Simulation summary

Formula & Symmetry & Case & Theory & V/N [Å3/atom] & measured \\
\hline
KPd2Cu3 & P6/mmm & - & r²SCAN & 16.7 & - \\
NbO(SeO3)F & P1 & - & r2SCAN+rVV10 & 13.9 & - \\
CuPt3CrS5 & Imm2 & - & r2SCAN+rVV10 & 18.4 & - \\
Sc7N & R-3m & - & r²SCAN & 21.8 & - \\
NiCdZn & Imma & - & r2SCAN+rVV10 & 14.3 & - \\
RuV2O6 & P2_1/c & - & r2SCAN+U+rVV10 & 10.1 & - \\
GaSn3As5 & P3m1 & - & r2SCAN+rVV10 & 24.2 & - \\
CaAu3BiF2 & P2_1/m & - & r²SCAN & 19.1 & - \\
Sr3PbPo3Te & Pm-3m & - & r2SCAN+rVV10 & 38.2 & - \\
KSrRhNbO6 & Fdd2 & - & r²SCAN & 12.4 & - \\
LaMnF6 & C2/c & - & r2SCAN+U & 12.4 & - \\
LaGa3O6 & C2/c & - & r²SCAN & 12.3 & - \\
Sr2NiO4 & I4/mmm & - & r²SCAN & 12.7 & - \\
BiGeRuO7 & P1 & - & r2SCAN+rVV10 & 12.9 & - \\
Li2Y2Ge2Mo9O24 & R3m & - & r²SCAN & 12.4 & - \\
Sr3NiZn2Sb4 & Pma2 & - & r²SCAN & 27.3 & - \\
KFeO2 & Pnnm & - & r2SCAN+U & 21.9 & KFeO2 (Pbca): volume = 15.55 Å³/atom (diffraction) \\
Al2SnSi2 & Amm2 & - & r²SCAN & 20.9 & - \\
Mn3Al2Si & C2/m & no spin & r²SCAN & 11.8 & - \\
CrIr2MoO10 & P1 & - & r²SCAN & 10.6 & - \\
Mn3GaH & P4mm & - & r²SCAN & 11.2 & - \\
MgGe2Bi2 & C2/m & - & r2SCAN+rVV10 & 28.0 & - \\
MnZn2As2 & P-3m1 & - & r²SCAN & 18.6 & - \\
Mg3BiAs2P & Pmmm & - & r2SCAN+rVV10 & 21.9 & - \\
Cr2SiBi & P-1 & - & r2SCAN+rVV10 & 18.3 & - \\
Ra2MoO4 & Pnma & - & r²SCAN & 19.4 & - \\
Ta2Mn4Al3C3 & Cmcm & - & r²SCAN & 11.9 & - \\
YCoSi2 & Cmcm & - & revTPSS & 15.9 & - \\
YZnGaO4 & C2 & - & r²SCAN & 12.2 & - \\
YAu3P2 & Ibam & - & r2SCAN+rVV10 & 22.2 & - \\
Hf3O5 & P21/m & - & r²SCAN & 12.2 & - \\
Mg2WSe5 & P-1 & - & r2SCAN+rVV10 & 22.4 & - \\